Relaxed structures from a DFT study of interstitial Mg in AlF3 (R-3c)

They can include metastable forms and reference structures, such as a clean host or a free molecule. Learned potentials proposed many of the starting structures, and made any amorphous part.

A periodic cell (Al16F48Mg, charge +1, atomic moments summing to 0.4 μB), relaxed in r2SCAN:
65
Lattice="-4.884 -8.4593 0 -9.768 0 0 -4.884 -2.8198 -8.323" pbc="T T T"
F -14.215 -9.892 -7.279
F -9.324 -9.864 -7.303
F -16.091 -8.144 -7.303
F -11.196 -8.119 -7.291
F -13.648 -7.395 -7.294
F -8.753 -7.37 -7.289
F -6.877 -5.657 -7.28
F -11.795 -5.633 -7.292
F -13.67 -3.891 -7.276
F -8.787 -3.91 -7.284
F -11.217 -3.139 -7.299
F -6.32 -3.127 -7.283
Al -7.327 -4.23 -6.359
Al -14.662 -8.467 -6.277
Al -9.757 -8.464 -6.277
Al -12.213 -4.216 -6.275
F -15.656 -9.523 -5.211
F -10.786 -9.524 -5.236
F -13.225 -8.777 -5.226
F -8.343 -8.797 -5.214
F -10.205 -7.063 -5.227
F -15.065 -7.041 -5.24
F -13.197 -5.306 -5.222
F -10.776 -4.58 -5.242
F -12.629 -2.827 -5.21
F -8.309 -5.251 -5.138
F -5.95 -4.571 -5.137
F -7.72 -2.867 -5.137
Al -17.095 -9.868 -4.186
Al -12.205 -9.755 -4.183
Al -14.555 -5.702 -4.183
Al -9.871 -5.692 -4.184
Mg -7.325 -4.232 -3.469
F -6.299 -6.039 -3.166
F -9.406 -4.207 -3.177
F -6.27 -2.442 -3.174
F -6.916 -8.465 -3.129
F -11.747 -8.425 -3.118
F -13.631 -6.764 -3.12
F -8.775 -6.686 -3.122
F -11.253 -5.96 -3.122
F -4.471 -4.257 -3.12
F -11.201 -2.465 -3.127
F -3.861 -1.756 -3.126
F -8.736 -1.741 -3.125
Al -12.209 -7.05 -2.047
Al -7.347 -7.113 -2.045
Al -9.812 -2.77 -2.047
Al -4.82 -2.805 -2.046
F -5.88 -7.388 -1.052
F -10.783 -3.903 -1.054
F -5.319 -1.397 -1.054
F -8.343 -8.178 -1.037
F -13.2 -8.148 -1.04
F -10.765 -7.357 -1.039
F -7.751 -5.702 -0.991
F -12.665 -5.642 -1.043
F -5.836 -3.86 -0.989
F -8.389 -3.122 -0.993
F -3.401 -3.134 -1.032
F -10.235 -1.379 -1.031
Al -9.792 -8.454 -0.007
Al -14.636 -8.443 -0.006
Al -12.204 -4.253 -0.009
Al -7.327 -4.228 -0.002
